crystal  space group  method  result  experiment
wurtzite GaN  P63mc  r2SCAN0  unit-cell edge length a 3.166 Å; lattice constant c 5.147 Å  a = 3.189, c = 5.186 Å (wurtzite, single crystal, 5e+19 carriers per cm³, 298 K, high-pressure grown platelets)
Ca₂CuO₃ (dicalcium cuprate)  #71  BEEF-vdW  unit-cell edge length a 3.303 Å; unit-cell edge length b 3.848 Å; lattice constant c 12.281 Å  a = 3.259, b = 3.779, c = 12.239 Å (diffraction, on the paper's own axes)
CaFe₄Sb₁₂ skutterudite  -  vdW-DF3-opt2  unit-cell edge length a 9.148 Å  a = 9.14 Å (powder, 3 K, diffraction)
Cs₂HgSn₃S₈  #19  PBE+D3  unit-cell edge length a 7.692 Å; unit-cell edge length b 12.224 Å; lattice constant c 17.990 Å  a = 7.667, b = 12.341, c = 17.901 Å (293 K, diffraction, on the paper's own axes)
Cs₂MgSn₃Se₈  #19  PBEsol  unit-cell edge length a 7.884 Å; unit-cell edge length b 12.643 Å; lattice constant c 18.478 Å  a = 7.905, b = 12.766, c = 18.474 Å (293 K, diffraction, on the paper's own axes)
Mg3Sb2  P-3m1  r2SCAN0  unit-cell edge length a 4.556 Å; lattice constant c 7.201 Å  a = 4.58, c = 7.24 Å (La2O3 type)
BaIn₂O₄  #14  revTPSS  unit-cell edge length a 10.446 Å; unit-cell edge length b 5.861 Å; lattice constant c 14.485 Å; unit cell parameter beta 109.97 degrees  -
Pb3Bi(PO4)3  Cc  LAK  unit-cell edge length a 10.525 Å; unit-cell edge length b 14.855 Å; lattice constant c 9.102 Å; unit cell parameter beta 125.25 degrees  -